{"compound": "H4MnO2Cl2", "space_group": "C2/m", "system": "-1.5% uniaxial strain along [001]", "method": "DFT-HSE06", "remark": "not the ground state", "magnetic moment per atom [μ_B/atom]": 0.6}
{"compound": "Co6Mn5Ge", "space_group": "No. 71", "method": "PBEsol+DMFT", "largest screened d-shell local moment in the paramagnetic phase [Bohr magnetons]": 3.254, "largest unscreened (instantaneous) d-shell local moment [Bohr magnetons]": 3.477}
{"compound": "FeY2C", "space_group": "No. 71", "system": "-1% biaxial strain in the (001) plane", "method": "DFT-r2SCAN", "electronic density of states near the Fermi level (within about 0.2 eV) [states/eV per atom]": 0.501, "average band velocity magnitude at E_F [10⁵ m/s]": 3.573, "spin polarization near the Fermi level [%]": -3.05, "largest atomic spin magnetic moment [Bohr magnetons]": 1.593}
{"compound": "MnPbSb2O8", "space_group": "Cmmm", "method": "SevenNet-l3i5 (machine-learned potential)", "frequency of the lowest Γ-point optical mode (negative values denote imaginary frequencies) [1/cm]": 92.75}
{"compound": "K2NiCoH6", "space_group": "P-3m1", "method": "DFT-HSE06", "volume per atom [A^3/atom]": 13}
{"compound": "LaO2", "space_group": "No. 12", "method": "DFT-r2SCAN", "ΔH_f [eV per atom]": -3.2}
{"compound": "Pt4CoNi3", "space_group": "No. 12", "method": "optPBE-vdW", "remark": "doubtful: it includes the strain energy of another functional's geometry", "ΔH_f [eV per atom]": -0.1}
{"compound": "SnLa2Br2", "space_group": "No. 166", "system": "+1% biaxial strain in the (0001) plane", "method": "HSE06+D3", "strain along the (0001) plane normal [%]": -0.928}
{"compound": "K2TeCl4I2", "space_group": "I4/m", "method": "DFT-r2SCAN", "K_0 [GPa]": 10}
{"compound": "D023 InPd3", "system": "-1% biaxial strain in the (110) plane", "method": "DFT-r2SCAN", "lattice parameter a [Å]": 4.093, "c [Å]": 15.21, "ρ_calc [g/cm^3]": 11.32, "average distance from each atom to its closest neighbor [Å]": 2.789, "smallest first-neighbour distance of indium [Å]": 2.792, "longest center-to-vertex distance in the In coordination polyhedron [Å]": 2.926}
{"compound": "delta3-molybdenum mononitride", "method": "DFT-r2SCAN", "lattice parameter a [Å]": 5.746, "c [Å]": 5.646, "ρ_calc [g/cm^3]": 9.050, "average distance from each atom to its closest neighbor [Å]": 2.145, "smallest first-neighbour distance of molybdenum [Å]": 2.131, "longest center-to-vertex distance in the Mo coordination polyhedron [Å]": 2.224, "measured": "a = 5.742, c = 5.619 Å (hexagonal delta, powder XRD); MoN (hexagonal): density = 9.2 g/cm³ (298 K)"}
{"compound": "Sn2AgPd2Au", "space_group": "No. 156", "system": "on the lattice of AuPd2NiSn2", "method": "DFT (LDA)", "electronic density of states near the Fermi level (within about 0.2 eV) [states/eV per atom]": 0.313}